Simulation summary

- Bi$_{3}$SbSe$_{3}$Te$_{3}$ (Pm), 2D form, 1 layer thick: PBE+D3(BJ) (remark: doubtful) ionisation energy 5.70 eV
- ordered Sn$_{0.25}$Ge$_{0.75}$ (R3m), (11-20)-oriented surface, slab thickness 4.2 Å, H-passivated: DFT-PBEsol ionisation energy 4.90 eV
- ZrSn2S6, neutral S vacancy (next to 2 Sn and 1 Zr) in a sheet, 27-atom cell: SCAN (remark: doubtful) ionisation energy 6.27 eV
- Sb2Se3 (Pnma), sheet, 2 layers: r2SCAN+rVV10 ionisation energy 5.14 eV; vs experiment: Sb2Se3 (orthorhombic, Pbnm setting, Pnma): ionisation energy 5.13 eV ((100) face, XPS valence band edge and secondary electron cut-off)
- C$_{3}$HfSi$_{2}$ (Cmc2$_{1}$), (110)-oriented surface, d$_{slab}$ = 9.9 Å: DFT-r2SCAN ionisation energy 3.73 eV
- matlockite ClFPb, (100)-oriented surface, d$_{slab}$ = 6.1 Å: DFT-PBEsol ionisation energy 6.23 eV
- gamma-lithium metaborate, (110)-oriented surface, d$_{slab}$ = 7.4 Å: DFT-PBE ionisation energy 6.48 eV
- CSi$_{7}$ (P3m1), (11-20)-oriented surface, d$_{slab}$ = 3.6 Å: DFT-PBEsol ionisation energy 5.18 eV
- BiGeSbSe$_{4}$ (R3m), 2D form, 1 layer thick: rSCAN (remark: doubtful) ionisation energy 5.92 eV
- NaNbO3 (R3c), (11-20) surface, 11.0 Å film: HSE06@PBE ionisation energy 7.66 eV
- ordered Si$_{0.5}$Ge$_{0.5}$ (I-4m2), (100)-oriented surface, slab thickness 7.9 Å, H-passivated: DFT-PBEsol ionisation energy 4.53 eV
- hexagonal lanthana, (001)-oriented surface, d$_{slab}$ = 6.0 Å: vdW-DF-cx ionisation energy 5.50 eV